Calculated properties

DFT (PBEsol) run on Re2Hf (P63/mmc), biaxial ε∥ = -0.75%, (0001) plane finished: lowest optical phonon frequency at Γ (imaginary shown as negative) = 74.86 1/cm
PET-OMat-S (machine-learned potential) run on Sn8Cu3Au5 (P-3m1) finished: formation enthalpy = -0.15 eV atom⁻¹
DFT (PBEsol) run on Ga3ScO6 (Cm), biaxial ε∥ = +1%, (001) plane finished: longest O–neighbour distance in the first coordination sphere = 2.169 Å, strain perpendicular to the (001) plane = -0.623 %
MACE-MPA-0 (machine-learned potential) run on MgGeSi2N4 (I-4) (remark: without LO-TO splitting) finished: highest phonon wavenumber at q = 0 (without LO–TO splitting) = 863 1/cm
DFT (PBEsol) run on GeSi3 (R3m), biaxial ε∥ = -1.5%, (0001) plane (remark: without LO-TO splitting) finished: highest phonon wavenumber at q = 0 (without LO–TO splitting) = 504 1/cm [experiment: Si0.75Ge0.25 (diamond-type random alloy, Fd-3m): highest zone-centre phonon = 502 cm⁻¹ (film, 300 K, Raman scattering)]
RPBE run on caesium hafnium iodide (Fm-3m), +3% biaxial strain in (110), no Poisson relaxation finished: theoretical band gap = 2.43 eV
DFT (PBE) run on HfGe3O8 (Amm2) (remark: doubtful: it includes the strain energy of another functional's geometry) finished: formation enthalpy = -1.87 eV atom⁻¹
LAK run on InCa2Sb (Amm2) finished: formation enthalpy = -0.70 eV atom⁻¹